First-principles data

Crystal & Space group & System & Theory & Remark & Result & experiment \\
\hline
CsNaOsO$_4$ & I$\bar{4}$, tetragonal & - & PBEsol & - & mean electron effective mass 3.55 electron masses & - \\
ZnPb$_2$SnS$_4$ & C2/m, monoclinic & - & PET-OMat-S (machine-learned potential) & doubtful: it relaxed to a cell whose proportions differ from the given one's by over 8% & bulk modulus 23 GPa & - \\
SrCaSi$_4$O$_{10}$ & P1, triclinic & - & PBEsol & - & volume 10.4 Å³ per atom & - \\
SrCaPt4Sb4 & P4mm & +3% biaxial strain in the (001) plane & MACE-MPA-0 (machine-learned potential) & - & energy relative to the unstrained cell 8.327 meV/atom; mean in-plane stress, positive in tension 1.868 GPa & - \\
Ru$_3$Ag$_2$Cu$_2$ & I4mm, tetragonal & - & r²SCAN & - & formation energy 0.32 eV per atom & - \\
Cd$_3$GeS$_3$Te & Amm2, orthorhombic & under biaxial strain of -4.5% in the (001) plane, other dimensions fixed & GLLB-SC & - & mean electron effective mass 0.33 electron masses & - \\
Ir$_3$Pd & Pmmn, orthorhombic & cell parameters taken from Co$_3$Pd & AM05 & - & density of states within about 0.2 eV of the Fermi level 1.134 states/eV per atom & - \\
Pb2SnS2Te & P-3m1 & - & PET-OMAD-S (machine-learned potential) & - & bulk modulus 51 GPa & - \\
MgHf$_3$Pt$_2$ & P4/mmm, tetragonal & - & HSE12s & - & theoretical band gap 0.00 eV & - \\
YAlTa2O8 & P2 & - & r²SCAN & - & formation energy -3.34 eV per atom & - \\
Hf$_3$Co$_2$Ag$_3$ & P$\bar{6}$2m, hexagonal & - & SevenNet-0 (machine-learned potential) & - & lowest optical phonon at the zone centre (negative if imaginary) 67.08 cm⁻¹ & - \\
dimagnesium titanate & P$\bar{3}$m1, trigonal & - & PBEsol & without LO-TO splitting & highest zone-center phonon frequency 758 cm⁻¹ & Mg2TiO4 (alloy, Fd-3m): highest zone-centre phonon 728 cm⁻¹ (Raman spectroscopy) \\
TiMo$_2$Se$_6$ & P3m1, trigonal & sheared by +5.4% between the [1$\bar{1}$00] and [11$\bar{2}$0] axes & r²SCAN+D3(BJ) & - & density of states within about 0.2 eV of the Fermi level 0.130 states/eV per atom; energy relative to the unstrained cell 10.85 meV/atom; shear stress 3.113 GPa & - \\
Re2Se3Te & P3m1 & - & r²SCAN+rVV10 & - & density of states within about 0.2 eV of the Fermi level 0.976 states/eV per atom & - \\
W$_3$MoSe$_4$Te$_4$ & Cm, monoclinic & uniaxially strained by +2% along [100] & rev-vdW-DF2 & - & energy relative to the unstrained cell 0.942 meV/atom; uniaxial stress, positive in tension 0.684 GPa & - \\
Mg$_4$RhPd$_2$Ag & R$\bar{3}$m, rhombohedral & - & PET-OMat-S (machine-learned potential) & - & volume 16.4 Å³ per atom & - \\
K$_2$PuCl$_6$ & C2/m, monoclinic & - & v2-sregTM & - & largest spin moment on one atom 4.267 μB & - \\
In5GaP6 & P3m1 & +2% biaxial strain in the (0001) plane, other dimensions held & r²SCAN & - & mean distance to the nearest neighbour 2.537 Å; shortest distance from P to its first shell of neighbours 2.390 Å; longest distance from P to its first shell of neighbours 2.589 Å & - \\
C$_3$S$_8$ & P$\bar{1}$, triclinic & - & HSE06+D3 & - & lattice constant a 4.572 Å; lattice constant b 9.175 Å; lattice constant c 12.06 Å; density 1.972 g/cm³; mean distance to the nearest neighbour 1.732 Å & a = 4.42, b = 9.136, c = 11.762 Å (X-ray diffraction, on the paper's own axes) \\
Sc$_3$Y$_4$BN$_8$ & P3m1, trigonal & - & r²SCAN & doubtful: the gap is so narrow that the bands may be crossed or inverted & theoretical smallest direct gap 0.645 eV & - \\
CdZnSe$_2$ & P3m1, trigonal & under biaxial strain of -3.6% in the (0001) plane, other dimensions fixed & HSE06 & - & theoretical smallest direct gap 1.563 eV & unstrained CdZnSe2 (alloy, F-43m): band gap 2.1 eV (experimental value quoted from Adachi's 2009 compilation) \\
HfTiPd$_6$ & P4/mmm, tetragonal & - & LDA & doubtful: it includes the strain energy of another functional's geometry & formation energy -0.78 eV per atom & - \\
Hf$_3$TiCu$_6$ & Amm2, orthorhombic & cell parameters taken from Hf$_3$TiPt$_6$ & PBEsol & - & density of states within about 0.2 eV of the Fermi level 0.838 states/eV per atom; spin polarisation near the Fermi level 0.24 %; largest spin moment on one atom 0.502 μB & - \\
dilithium cyanamide & I4/mmm, tetragonal & (001) in-plane biaxial strain of +0.5% & LDA & without LO-TO splitting & highest zone-center phonon frequency 2093 cm⁻¹ & unstrained Li2CN2 (I4/mmm): highest zone-centre phonon 2035 cm⁻¹ (powder, diffuse-reflectance FTIR) \\
HfTi$_3$Co$_2$Au$_2$ & Cm, monoclinic & P = 10 GPa & MACE-MPA-0 (machine-learned potential) & - & volume 15.0 Å³ per atom & - \\
Mg$_3$Pd$_4$Sn$_2$ & P$\bar{3}$m1, trigonal & - & PBEsol & - & formation energy -0.64 eV per atom & - \\
Y8Pd & P-62m & - & HSE06 & - & density of states within about 0.2 eV of the Fermi level 0.908 states/eV per atom & - \\
nickel(II) selenate & Cmcm, orthorhombic & - & r²SCAN & not the ground state & volume 11.6 Å³ per atom & volume 11.58 Å³/atom (diffraction) \\
C4H4N8O2 & P21/c & at 4.5 GPa & r²SCAN+D3(BJ) & - & lattice constant a 7.361 Å; lattice constant b 6.114 Å; lattice constant c 7.277 Å; density 2.145 g/cm³; mean distance to the nearest neighbour 1.168 Å; shortest distance from C to its first shell of neighbours 1.071 Å & C4H4N8O2 (P21/c): a = 7.581, b = 6.325, c = 7.891 Å (single crystal, 153 K, single-crystal X-ray diffraction, on the paper's own axes) \\
AlBNP & C2/m, monoclinic & P = 15 GPa & r²SCAN+rVV10 & - & volume 11.4 Å³ per atom & - \\
ErTiSi & P4/nmm, tetragonal & (110) in-plane biaxial strain of +2.4% & PBEsol & - & largest spin moment on one atom 2.570 μB; mean in-plane stress, positive in tension 3.411 GPa & ErTiSi (P4/nmm): ordered moment 8.4 μB (for Er, give or take 0.5, at 2 K, by neutron diffraction, on a powder) \\
CaCu$_3$PdZn$_2$ & Fmm2, orthorhombic & (001) in-plane biaxial strain of +1.6% & SevenNet-0 (machine-learned potential) & - & volume 15.8 Å³ per atom & - \\